Calculated properties

Experiment gives Mg0.2Zn0.8O (alloy, Fm-3m) a smallest direct gap of 4.73 eV (film, abstract says band gap). According to GGA-PBE, monoclinic ordered Mg0.2Zn0.8O (space group #8) (-3.6% biaxial strain in the (100) plane) has a computed minimum vertical band gap of 1.033 eV. According to r²SCAN, rhombohedral ordered PbZr0.5Hf0.5O3 (space group #160) has a computed minimum vertical band gap of 3.518 eV. According to GGA-PBEsol, trigonal YAl3N4 (space group #156) has a computed minimum vertical band gap of 2.518 eV. As measured, unstrained Ga0.5In0.5P (alloy, F-43m) has a band gap of 1.9 eV (298 K, direct, random alloy (disordered Ga/In)). At the GW (G₀W₀@PBE) level, InGaP2 (space group P3m1) (+1.6% biaxial strain in the (0001) plane) shows a computed minimum vertical band gap of 1.076 eV. At the GGA-PBEsol level, ZrCoBi (space group F-43m) (+1.5% uniaxial strain along [110]) shows a computed minimum vertical band gap of 1.671 eV. At the HSE06@PBE level, a free-standing 2D crystal of antimony(III) telluride (+1% biaxial strain in its plane) shows a computed minimum vertical band gap of 1.209 eV. According to PBE0@PBE, tetragonal MgPb3O4 (space group #107) has a computed minimum vertical band gap of 3.898 eV. According to rVV10, rhombohedral Pb3Ge2Te5 (space group #166) has a computed minimum vertical band gap of 0.532 eV.